1. orthorhombic Na4TlI5 (space group Immm): r2SCAN meta-GGA directional harmonic mean hole mass ⟨1/m_h*⟩⁻¹ 0.674 m_0
2. B2 FeSi, (111) biaxial strain, ε = +1%: PET-MAD-S 1.6 (machine-learned potential) total energy per atom referenced to zero strain 3.053 meV/atom, mean in-plane stress σ_∥ (positive = tensile) 4.780 GPa
3. tetragonal Au2HgSiTe4 (space group I-42m): MVS computed E_g 0.49 eV
4. moganite (SiO2) (space group C2/c), +1.5% biaxial strain in the (010) plane: GGA-PBEsol (remark: without LO-TO splitting) ω_max(Γ) 1175 1/cm [experiment: unstrained SiO2 (rutile (stishovite), P42/mnm): highest zone-centre phonon = 967 cm⁻¹ (Raman scattering)]
5. trigonal La3TeS2 (space group P-3m1): GGA-PBEsol frequency of the lowest Γ-point optical mode (negative values denote imaginary frequencies) 86.00 1/cm, ab-plane electron-phonon resistivity at 300 K 29.07 μΩ·cm, phonon-limited resistivity along the c axis at 300 K 30.81 μΩ·cm, electron-phonon coupling constant λ 0.329, mean free path of electrons at 300 K 6.765 nm
6. tetragonal Tl2ZnF4 (space group I4/mmm): EV93 CBM effective mass 0.49 m_0
7. rhombohedral CdAl4As4S (space group R3m): PET-OMat-S (machine-learned potential) polycrystalline shear modulus in the Voigt-Reuss-Hill approximation 34.55 GPa, VRH-averaged elastic modulus E 87.74 GPa, C11 115.4 GPa, C12 39.54 GPa, C13 33.39 GPa, C33 128.2 GPa
8. tetragonal CdAg2I4 (space group I-42m): HSE06 hybrid DFT computed min. direct gap 2.943 eV
9. trigonal V2O (space group P-3m1), lattice parameters set to Ti2O values: HSE06 hybrid DFT frequency of the lowest Γ-point optical mode (negative values denote imaginary frequencies) -191.3 1/cm
10. TiSnPtS6 (space group P3m1), on the lattice of HfSnPtS6: r²SCAN+D3(BJ) (remark: without LO-TO splitting) ω_max(Γ) 367 1/cm
11. monoclinic MoSnPt2Se8 (space group P2/m): rVV10 density of states within about 0.4 eV of the Fermi energy 0.448 states/eV per atom, polycrystalline shear modulus in the Voigt-Reuss-Hill approximation 23.22 GPa, VRH-averaged elastic modulus E 59.70 GPa, Voigt-Reuss-Hill Poisson ratio ν_VRH 0.286
12. tetragonal SrMgGa2Al (space group I-4m2): HSE06 hybrid DFT (remark: doubtful: it includes the strain energy of another functional's geometry) ΔE_f -0.40 eV atom⁻¹
13. Ti3TaIn2 (space group P4/mmm): MACE-MPA-0 (machine-learned potential) ΔE_f -0.14 eV atom⁻¹
14. monoclinic LuAsO4 (space group P2/c), lattice parameters set to LuVO4 values: AM05 computed E_g 2.59 eV
15. FeSi-type RuSi, +3% uniaxial strain parallel to [001]: r2SCAN meta-GGA (remark: without LO-TO splitting) ω_max(Γ) 444 1/cm
16. trigonal GeSnS3Te (space group P3m1), (0001) biaxial strain, ε = -1.5%: HSE06+D3(BJ) (remark: doubtful) total energy per atom referenced to zero strain 3.760 meV/atom